{"formula": "Ba2SrCa", "sg": "No. 99", "xc": "PET-MAD-S 1.6 (machine-learned potential)", "volume [Å³/atom]": 55.9}
{"formula": "Ba2MgB2O6", "sg": "No. 12", "xc": "PET-OMat-S (machine-learned potential)", "volume [Å³/atom]": 13.0, "measured": "Ba2MgB2O6 (R-3m): volume 12.38 Å³/atom (diffraction)"}
{"formula": "carborundum", "sg": "No. 24", "case": "+1% equibiaxial strain in (001)", "xc": "non-SCC DFTB (tight binding)", "volume [Å³/atom]": 12.3, "measured": "unstrained SiC (R3m): volume 10.34 Å³/atom (diffraction)"}
{"formula": "MnP-type nickel monosilicide", "sg": "No. 62", "case": "-1% equibiaxial strain in (100)", "xc": "MS-PBEl", "volume [Å³/atom]": 11.7, "measured": "unstrained NiSi (Pnma): volume 12.15 Å³/atom (diffraction)"}
{"formula": "Na4SeS", "sg": "No. 123", "xc": "PET-MAD-S 1.6+D3(BJ) (machine-learned potential)", "volume [Å³/atom]": 23.7}
{"formula": "ScAgSe2", "sg": "No. 10", "xc": "PET-OMat-S (machine-learned potential)", "volume [Å³/atom]": 24.3}
{"formula": "K2SiAs2", "sg": "No. 72", "xc": "PBEsol+D3(BJ)", "volume [Å³/atom]": 27.3}
{"formula": "Sc2MgS4", "sg": "No. 160", "xc": "r²SCAN", "volume [Å³/atom]": 22.7, "measured": "Sc2MgS4 (Fd-3m): volume 21.43 Å³/atom (diffraction)"}
{"formula": "AgTl2AlF6", "sg": "No. 225", "xc": "WC", "volume [Å³/atom]": 15.2}
{"formula": "Li2HgS2", "sg": "No. 139", "xc": "r²SCAN", "volume [Å³/atom]": 20.6}
{"formula": "Ag2HgGeS3Te", "sg": "No. 8", "xc": "r2SCAN-L", "volume [Å³/atom]": 25.2}
{"formula": "Zr3NbN2", "sg": "No. 38", "xc": "r²SCAN", "volume [Å³/atom]": 15.4}
{"formula": "As2TeSeCl2", "sg": "No. 2", "xc": "rVV10", "volume [Å³/atom]": 26.9}
{"formula": "Ga4Te3Se", "sg": "No. 156", "xc": "optPBE-vdW", "volume [Å³/atom]": 30.9}
{"formula": "Hf2ZrAl6", "sg": "No. 191", "xc": "MS0", "volume [Å³/atom]": 17.6}
{"formula": "BaScSiF", "sg": "P4/nmm", "xc": "MACE-MPA-0 (machine-learned potential)", "volume [Å³/atom]": 25.3}